DFT results

1. half-Heusler TiPtSn: LDA hole eff. mass (directional harmonic avg.) 0.740 m₀
2. rock-salt ScN [Fm-3m]: r2SCAN theoretical density 4.269 g cm⁻³, average distance from each atom to its closest neighbor 2.255 angstrom, lattice constant a 4.510 angstrom, average Sc-site bond length (6 nearest neighbors) 2.255 angstrom [lab value: density 4.21 g/cm³ (B1), a = 4.505 Å (NaCl type)]
3. BaZrIn₆ [P4/mmm]: PET-MAD-S 1.6 (machine-learned potential) incompressibility 49 GPa
4. KLaTi₂O₆ [Amm2], [001]–[100] shear strain: +1.2%: r2SCAN+rVV10 conduction-band effective mass 1.01 m₀
5. Ti₂CuAl [P4/mmm], [001]–[110] shear strain: +3.6%: PBEsol D(E) averaged from about 0.2 eV below to about 0.2 eV above E_F 0.984 states/eV per atom, E(ε) − E(0) 6.249 meV/atom, shear stress component 3.712 GPa
6. rutile MgF₂, (001) biaxial strain, ε_∥ = -3.6%, ε_⊥ = 0: PBEsol calculated band gap 7.37 eV [lab value: unstrained MgF2 (P42/mnm): optical gap 11.8 eV (single crystal)]
7. WTe2, sheet: PBE IP 4.69 eV
8. CaCl₂ [R-3m]: rev-vdW-DF2 lowest q = 0 optical phonon frequency ν_opt (minus sign if imaginary) 165.8 cm^-1
9. Ga₆P₂NAs₃ [P31m]: PBE V/N 20.4 Å³ per atom
10. KCuCl₂ [P4/mmm]: B3LYP calculated minimum direct band gap 3.340 eV
11. mullite-type Bi₂Al₄O₉, ε_biax = -1% in the (001) plane: PBE V/N 12.2 Å³ per atom [lab value: unstrained Bi2Al4O9 (Pbam): volume 11.91 Å³/atom (diffraction)]
12. LaSe [Fm-3m], at the lattice parameters of LaTe: MS2 D(E) averaged from about 0.2 eV below to about 0.2 eV above E_F 0.732 states/eV per atom, average Fermi velocity 5.897 10⁵ m/s